First-principles data

When wurtzite GaAs [P63mc] (+3.6% uniaxial strain along [0001]) is calculated with GFN1-xTB (tight binding), the lowest Γ-point phonon frequency excluding acoustic modes (imaginary reported as negative) is 50.40 cm^-1.
We ran PBE+D3 on Sb2Te3 [R-3m] (at 2 GPa) and found that its average volume per atom is 31 Å3/atom. When Sb2Te3 (R-3m) at ambient pressure is measured, the volume is 31.24 Å³/atom (diffraction).
We ran DFT-PBE on NaLaRu2O6 [I-42m, no. 121] ((001)-plane biaxial strain: -1.6%) and found that its largest atomic spin magnetic moment is 1.042 μB, its total energy per atom referenced to zero strain is 5.812 meV per atom and its avg. in-plane stress (+ = tension) is -4.795 GPa.
When aluminium tantalate [Cmc2_1, no. 36] (under uniaxial strain of -1.5% in the [001] direction) is calculated with PET-OMat-S (machine-learned potential), the average volume per atom is 12 Å3/atom. In the lab, unstrained AlTaO4 (C2/m) shows a volume of 11.73 Å³/atom (diffraction).
When Zn3S2Se [P3m1, no. 156] (P3m1 atomic arrangement with 17% mixed pairs) is calculated with PBEsol+D3(BJ), the E_rel (reference: P3m1 ordering, 33% unlike pairs) is -0.078 meV per atom.
We ran DFT-PBE on HfTaSi2 [Pmmn, no. 59] and found that its average volume per atom is 17 Å3/atom.
We ran PBE+D3(BJ) on GaB5N4As2 [Amm2, no. 38] and found that its heat of formation is 0.0 eV atom⁻¹.
We ran DFT (r2SCAN) on PbAl7 [P4/mmm, no. 123] (remark: without LO-TO splitting) and found that its highest optical phonon frequency at Γ is 316 cm^-1.
When Ba2OI2 [Cmmm, no. 65] (under uniaxial strain of -2% in the [010] direction) is calculated with HSE06@PBE, the calculated minimum vertical band gap is 3.630 eV.
When niobium phosphide [F-43m, no. 216] is calculated with DFT-PBE, the electronic DOS in a window of about ±0.2 eV centered on the Fermi energy is 1.115 states/eV per atom, the average vF is 2.853 10⁵ m/s and the total energy with respect to the I41md structure is 957.8 meV per atom.
When CdPtF6 [R-3, no. 148] is calculated with DFT-PBE, the calculated bandgap is 2.0 eV.
When PtTe2 [P-3m1] is calculated with PBE+D3(BJ), the elastic stiffness coefficient c33 is 79.25 GPa and the elastic stiffness coefficient c44 is 47.51 GPa.